DFT results

According to TASK, Ba3Hf2O7 [I4/mmm] has a calculated excess of the least direct gap over the band gap in TASK of 0.06 eV.

According to HSE06, KSbTeO6 [Imma] has a calculated least direct gap of 3.32 eV, a calculated band gap with spin-orbit coupling of 2.99 eV, a density of 4.91 g/cm³ and an energy above competing phases of 11 meV/atom.

According to LDA, Sc3Al5O12 [Ia-3d] has a calculated least direct gap of 4.03 eV.

At the r²SCAN level, Ca6Pd5 [Immm] shows a volume of 23.6 Å³/atom.

When SrTiO3 (Pm-3m) is measured, the formation enthalpy is -3.463 eV/atom (298 K, Kubaschewski's thermochemical tables). At the r²SCAN level, cubic perovskite SrTiO3 (ISPIN = 1) shows an energy of formation of -3.45 eV/atom.

According to SCAN, InIr2O6 [P2_1/m] has a volume of 11.4 Å³/atom.

According to r²SCAN, FeNi4 [Cmmm] has a bulk modulus of 212 GPa.

At the r²SCAN level, the (010) surface of Ca2MgIrO6 [P21/c] shows an ionization energy of 5.66 eV.

According to r²SCAN+rVV10, perovskite SrBiO3 (010) has a surface energy of 0.89 J/m2.

According to r²SCAN+rVV10, HfGa [P4/mmm] has an energy of formation of -0.46 eV/atom.

According to r²SCAN, TaPt [P4/mmm] has a density of 19.38 g/cm³, an energy above competing phases of -16 meV/atom, a cohesive energy of 7.47 eV/atom and a states at Fermi level of 0.50 per eV per atom.

According to r²SCAN+rVV10, ScNi4Zn [F-43m] has a calculated band gap of 0.00 eV.